First-principles data

Q: What does rVV10 give for Fe2MnGa (Fm-3m)?
A: The theoretical band gap Eg is 0.00 eV.

Measurements on BeSO4 (I-4) find a = 4.493, c = 6.894 Å (tetragonal).
Task: estimate the B3LYP result for BeSO4 (I-4).
Answer: lattice constant a 4.620 angstrom and unit-cell parameter c 6.951 angstrom

When GdSi (Pnma) is measured, a = 7.973, b = 3.858, c = 5.753 Å (diffraction, on the paper's own axes).
Q: What does vdW-DF2 give for GdSi (Pnma)?
A: The lattice constant a is 8.230 angstrom, the lattice constant b is 3.944 angstrom and the unit-cell parameter c is 5.885 angstrom.

Task: estimate the r²SCAN+rVV10 result for foordite SnNb2O6.
Answer: E_f -2.64 eV/atom

Task: estimate the r²SCAN+D4 result for monoclinic Fe4Al13.
Answer: average volume per atom 14.0 Å^3/atom

Q: What does RPBE give for KAl3(SO4)2(OH)6 (R-3m)?
A: The bulk modulus B0 is 36 GPa.

In the lab, Ca3WO6 (P21/c) shows a band gap of 3.6 eV (powder, diffuse reflectance).
Q: What does BEEF-vdW give for double perovskite Ca3WO6?
A: The theoretical band gap Eg is 3.22 eV.

Experiment gives CoSb3 (Im-3) a Debye temperature of 307 K (from the speed of sound).
Q: What does B3LYP give for CoSb3 (Im-3)?
A: The θ_Debye is 330 K.